[r2SCAN] zinc-blende CdTe in F-43m: K_0 = 41 GPa [lab value: bulk modulus = 42.4 GPa]
[CHGNet 0.3.0 (machine-learned potential)] W2O3S3 in Cmmm: K_0 = 103 GPa
[MACE-MPA-0 (machine-learned potential)] intermetallic MoMnNi2 in No. 47 (remark: not the ground state): K_0 = 172 GPa
[SevenNet-0+D3(BJ) (machine-learned potential)] Hf5SiN8 in No. 216: K_0 = 229 GPa
[PBEsol] Pd in Fm-3m (remark: doubtful): K_0 = 207 GPa [lab value: bulk modulus = 189 GPa (isothermal)]
[PET-MAD-S 1.6 (machine-learned potential)] Sn3Ge3N8 in R3: K_0 = 150 GPa
[SevenNet-l3i5 (machine-learned potential)] titanium tin sulfide (TiSn3S8) in No. 166: K_0 = 38 GPa
[SevenNet-0 (machine-learned potential)] PbAl2ZrO6 in P4/mmm: K_0 = 199 GPa